GFN1-xTB (tight binding) gives ordered AgCl0.5Br0.5 (space group Amm2) a calculated energy band gap of 1.5 eV.
PW91 predicts that a two-dimensional structure of GST124 has a calculated energy band gap of 0.8 eV.
PBE0@PBE predicts that CsRbSnCl6 (cesium rubidium tin chloride) (space group F-43m) has a calculated energy band gap of 4.7 eV.
optB88-vdW gives ordered AlP0.5Sb0.5 (space group P4/mmm) (under 6 GPa) a calculated energy band gap of 0.0 eV.
DFT (PBE) predicts that SnGeTe2 (space group Pmn21) has a calculated energy band gap of 0.2 eV.
DFT (LDA) gives TaMoS2Se2 (space group Pm) a calculated energy band gap of 0.0 eV.
HSE06@PBE predicts that Na3CaYSe4 (space group P-43m) has a calculated energy band gap of 3.3 eV.
DFT (r2SCAN) gives rock-salt VC (space group Fm-3m) (-1% biaxial strain in the (001) plane) a calculated energy band gap of 0.0 eV. In experiments on unstrained VC (NaCl type, Fm-3m), the band gap is 0 eV (a metal, no gap).
PBE0@PBE gives InAl2N3 (space group Cc) (+0.75% biaxial strain in the (010) plane) a calculated energy band gap of 3.8 eV.
HSE06@PBE gives Cs2PbCdCl6 (cesium lead cadmium chloride) (space group P4/mmm) (-0.5% equibiaxial strain in (001)) a calculated energy band gap of 1.8 eV.
DFT (LDA) gives GaBN2 (space group P3m1) a calculated energy band gap of 3.2 eV.
DFT (LDA) predicts that GeZn2PAs (space group P4mm) has a calculated energy band gap of 0.0 eV.
DFT (LDA) predicts that Hf2ZrTiO8 (hafnium zirconium titanium oxide) (space group Pmm2) (under 3 GPa) has a calculated energy band gap of 2.7 eV.
PBE0@PBE gives orthorhombic tin monoselenide (space group Pnma) (-2.4% equibiaxial strain in (100)) (remark: doubtful: the step to a band edge, which was taken from another method's bands, may not hold here) a calculated energy band gap of 1.1 eV. Measurements on SnSe (Pnma) find a band gap of 0.92 eV (single crystal, grown by chemical vapour transport).
hybrid DFT (HSE06) predicts that iron(II) selenide (space group P63/mmc) (in the unit cell of MnSe) has a calculated energy band gap of 0.0 eV.
PBE+D3(BJ) predicts that MgI2 (space group R-3m) (-1.5% biaxial strain in the (0001) plane) has a calculated energy band gap of 3.2 eV.
TPSS predicts that rutile TiO2 (space group P42/mnm) (+1% biaxial strain in the (001) plane) has a calculated energy band gap of 1.9 eV. In the lab, unstrained TiO2 (rutile, P42/mnm) shows a band gap of 3.05 eV.
hybrid DFT (HSE06) predicts that Ga2PAs (space group R3m) (R3m order with 12% unlike pairs) has a calculated energy band gap of 1.7 eV. In the lab, Ga2PAs (alloy, F-43m) shows a band gap of 2.0 eV (300 K).
PBEsol0 predicts that ScCuS2 (scandium copper sulfide) (space group P3m1) (uniaxial ε_[0001] = -2.4%, ε_⊥ = 0) has a calculated energy band gap of 2.5 eV. As measured, unstrained ScCuS2 (P3m1) has a band gap of 1.8 eV (optical absorption).
DFT (PBE) gives Mg7SiN6 (space group Ibam) (-1.6% equibiaxial strain in (001)) a calculated energy band gap of 1.7 eV.
PBE0 predicts that NiAs-type manganese selenide (-1% equibiaxial strain in (0001)) (remark: doubtful: the step to a band edge, which was taken from another method's bands, may not hold here) has a calculated energy band gap of 2.4 eV. When unstrained MnSe (NaCl type, Fm-3m) is measured, the band gap is 2.5 eV.
PBE+D3(BJ) gives MgZnNBr (space group R3m) (at 0.5 GPa) a calculated energy band gap of 1.2 eV.
DFT (r2SCAN) gives ZnAs (space group Pbca) (-1.2% uniaxial strain along [010]) (remark: doubtful: the k-points may have missed a band edge, or a crossing of bands) a calculated energy band gap of 0.7 eV. Experiment gives unstrained ZnAs (Pbca) a band gap of 0.9 eV (diffuse reflectance).
PBE+D3(BJ) gives ordered SnS0.5Se1.5 (space group P-3m1) (under 1 GPa) a calculated energy band gap of 0.4 eV.
DFT (PBE) gives NbTaAl2N4O2 (space group P1) (-1% equibiaxial strain in (001)) a calculated energy band gap of 2.9 eV.
DFT (r2SCAN) gives LaPtSn intermetallic (space group F-43m) a calculated energy band gap of 0.0 eV.
hybrid DFT (HSE06) gives CdI2-type hafnium diselenide a calculated energy band gap of 0.9 eV. As measured, it has a band gap of 1.1 eV.
DFT (PBEsol) predicts that Pb3ZnTe4 (space group R-3m) (at 6 GPa) has a calculated energy band gap of 0.0 eV.
hybrid DFT (HSE06) predicts that Ni2AsBr (space group P-6m2) has a calculated energy band gap of 0.0 eV.
HSE06@PBE predicts that Ga2Al2PAs3 (space group P-4m2) has a calculated energy band gap of 1.9 eV.
HSE03 gives marcasite-type OsP2 (space group Pnnm) a calculated energy band gap of 1.3 eV. When it is measured, the band gap is 1.2 eV (powder, 300 K, optical reflectance).
hybrid DFT (HSE06) predicts that Zr2Rh4AlAs (space group R-3m) has a calculated energy band gap of 0.0 eV.